Computed values

Compound & Space group & System & Method & Result & experiment \\
\hline
Ca₂ZnH₆ (calcium zinc hydride) & P4₂/mnm & - & HSEsol & formation energy -0.27 eV/atom & - \\
kesterite-type CZGS & - & - & r2SCAN & r2SCAN high-frequency relative permittivity 8.19 & Cu2ZnGeS4 (phase not stated): electronic permittivity = 6.3 (Sellmeier extrapolation to infinite wavelength, spectroscopic ellipsometry) \\
Be₃Al₂Ge₃As₈ & I4̄3m & - & PBEsol & B0 72 GPa & - \\
double perovskite barium magnesium tungstate & - & - & r2SCAN & self-trapping energy EST of a hole 0.46 eV; self-trapped hole level depth 1.61 eV & - \\
HfZr₂Se₂ (hafnium zirconium selenide) & I4/mmm & - & r2SCAN+rVV10 & shear modulus 51 GPa; Young's modulus (Y) 124 GPa & - \\
CaBe(CO₃)₂ & P4̄ & - & r2SCAN & magnetization M 0.00 μB/atom & - \\
chalcopyrite copper gallium telluride & I4̄2d & Hᵢ & the study of a defect in DD-RSH-CAM (with r2SCAN's lattice and size correction) & EC − ED (DD-RSH-CAM) 1.07 eV; DD-RSH-CAM acceptor transition level of the defect relative to the valence band maximum 0.75 eV; distance of the deepest charge transition level from the closer band edge, calculated with DD-RSH-CAM 0.75 eV; H⁺ interstitial formation energy for EF at the top of the valence band (DD-RSH-CAM, chemical potential set by H₂ gas) 1.44 eV & - \\
Au₂TeO₆ & P2₁/c & - & HSE06 & theoretical minimum direct energy gap 1.60 eV & - \\
ScNiC₂ (scandium nickel carbide) & Amm2 & - & r2SCAN & calculated density 5.01 g/cc; energy relative to competing phases -11 meV/atom; energy of cohesion 6.36 eV/atom; density of states at the Fermi energy 0.29 per eV per atom & - \\
Ti₉In₄C₆ (titanium indium carbide) & P6₃/mmc & - & r2SCAN & magnetization M 0.00 μB/atom & - \\
HfTi₂C₂Bi₂ & R3̄m & - & r2SCAN & calculated density 9.32 g/cc; energy relative to competing phases -19 meV/atom; energy of cohesion 5.80 eV/atom; density of states at the Fermi energy 0.29 per eV per atom & - \\
skutterudite iridium triantimonide (100) & - & - & r2SCAN+rVV10 & surface energy per unit area 1.28 J/m2 & - \\
Y-Ru compound Y₅Ru₃ & P6₃/mcm & (0001) surface plane & r2SCAN & non-dissociative CH₄ adsorption energy with the r2SCAN functional -0.20 eV & - \\
K₆Li₃Al₃Sb₂As₄ & C2/c & - & r2SCAN+rVV10 & shear modulus 17 GPa; Young's modulus (Y) 43 GPa & - \\
monocalcium aluminate & R3̄m & - & r2SCAN & mean atomic volume 11.2 Å³/atom & CaAl2O4 (P21/c): volume = 12.76 Å³/atom (diffraction) \\
Sr₃PtHf₂O₉ (strontium platinum hafnium oxide) & Cmcm & - & r2SCAN & calculated density 8.08 g/cc; energy relative to competing phases 106 meV/atom; energy of cohesion 6.21 eV/atom & - \\
Be₂GaPN₄ & I4̄2m & - & r2SCAN & shear modulus 172 GPa; Young's modulus (Y) 412 GPa & - \\
Zr₇Co₄As₈ (zirconium cobalt arsenide) & F4̄3m & - & r2SCAN & formation energy -0.94 eV/atom & - \\
ordered Hg₀.₂₅Zn₀.₇₅Te & I4̄2m & - & DD-r2SCANH with spin-orbit coupling & theoretical VBM–CBM gap 1.40 eV & - \\
Sr-In compound Sr₃In & Pnma & - & r2SCAN & shear modulus 9 GPa; Young's modulus (Y) 24 GPa & - \\
cubic perovskite SrNbO3 & Pm-3m & temperature: 1600 & PET-MAD, by classical dynamics at 300 K & linear thermal expansion coefficient at room temperature from molecular dynamics with a universal interatomic potential 10.2 10⁻⁶/K & - \\
LiY₄Si₃ (lithium yttrium silicide) & I4/mcm & - & r2SCAN & magnetization M 0.00 μB/atom & - \\
tantalum metal & P2/m & - & r2SCAN & magnetization M 0.00 μB/atom & - \\
Ta3VNi2 & Fmm2 & - & r2SCAN & calculated density 13.24 g/cc; energy relative to competing phases 61 meV/atom; energy of cohesion 6.49 eV/atom; density of states at the Fermi energy 0.95 per eV per atom & - \\
Dy₅Mo(BO₃)₆ & P3̄ & - & r2SCAN & calculated density 6.05 g/cc & - \\
HfTi2Ni2 & C2/m & (20-1) surface, no spin & r2SCAN & surface energy per unit area 1.92 J/m2 & - \\
Ge₂₃RuN₃₂ & P4̄3m & - & r2SCANh & magnetization M 0.00 μB/atom & - \\
Ni₁₃Ir₈Si₂B₆ & Fm3̄m & - & r2SCAN & calculated density 12.79 g/cc; energy relative to competing phases -8 meV/atom; energy of cohesion 5.96 eV/atom; density of states at the Fermi energy 0.49 per eV per atom & - \\
Li-Co-Ga compound LiCoGa₂ & Fm3̄m & - & r2SCAN+rVV10 & formation energy -0.23 eV/atom & - \\
ScTi₃N₂ (scandium titanium nitride) & P6₃/mmc & - & r2SCAN & magnetization M 0.00 μB/atom & - \\
Ca4PrTb3Al4Te16 & P1 & - & derived from HSE06, and from the study of doping limits (r2SCAN+rVV10, against HSE06's band edges) & width of the Fermi-level window between the doping limits 0.02 eV & - \\
LaSc4As5 & I4/m & - & r2SCAN & B0 84 GPa & - \\